compound; symmetry; system; experiment; theory; remark; result
Ca2GeS3; C2/c; -; -; SevenNet-l3i5 (machine-learned potential); without LO-TO splitting; top zone-centre optical mode 248 cm-1
tetragonal Al2CoCu2; I4/mmm, No. 139; -; -; MS-PBEl; -; "average DOS within approximately ±0.2 eV of the Fermi level 0.266 states/eV per atom; spin polarization near the Fermi level 24.04 %; maximum site-projected spin moment 0.653 Bohr magnetons"
triclinic C7H3ClN2O2; P-1, No. 2; (001)-plane biaxial strain: +0.75%; unstrained C7H3ClN2O2 (P-1): volume 12.91 Å³/atom (294 K, diffraction); r2SCAN+D3(BJ); -; cell volume per atom 12.3 A^3/atom
tetragonal Co3Pd5; P4/mmm, No. 123; -; -; PBEsol; -; wavenumber of the lowest-lying optical phonon at the Brillouin zone centre (negative if imaginary) 66.91 cm-1
trigonal Cs2LiCrBr6; P-3m1, No. 164; spin-parallel state; -; MS-PBEl; -; total magnetic moment per atom 0.30 μB per atom
FeRh3Al2; P4/mmm; -2.4% biaxial strain in the (001) plane; -; LDA; -; cell volume per atom 12.6 A^3/atom
orthorhombic KNi2Sb2P2; Immm, No. 71; -; -; r2SCAN; -; computed electronic band gap 0.00 eV
tetragonal AgAl3In2Se8; P-4, No. 81; -; -; HLE16; -; "photon energy at which the absorption coefficient reaches 10 μm⁻¹ 3.066 eV; reflectance at 589 nm 18.59 %; index of refraction at 589 nm 2.513; extinction coefficient κ (λ = 589 nm) 0.076; index of refraction at 193 nm 2.414; extinction coefficient κ (λ = 193 nm) 1.487"
monoclinic Ba4RhP; C2/m, No. 12; (001)-plane biaxial strain: -0.8%; -; MACE-MPA-0 (machine-learned potential); -; "elastic strain energy 0.315 meV atom⁻¹; mean in-plane stress σ_∥ (positive = tensile) -0.131 GPa"
Ni2AuCuSn4; P-3m1; -; -; MACE-MPA-0 (machine-learned potential); -; bulk modulus B 86 GPa
rhombohedral MgGeH6; R-3, No. 148; -; -; WC; -; heat of formation 0.12 eV atom⁻¹
Mg2CuGaSe4; Aem2; -; -; r2SCAN; -; m_e* 0.18 m_0